Gd2Zn17 (R-3m): theory against experiment

Lattice constant c: calculated: DFT-PBE 13.19 Å | measured: 13.169 Å (diffraction); 13.169 Å (diffraction)
Lattice constant a: calculated: DFT-PBE 9.012 Å | measured: 8.996 Å (diffraction)
Volume: calculated: SevenNet-0 (machine-learned potential) 16.27 Å³/atom; DFT-r2SCAN 15.56 Å³/atom; DFT-PBE 16.27 Å³/atom | measured: 16.19 Å³/atom (diffraction); 16.19 Å³/atom (diffraction)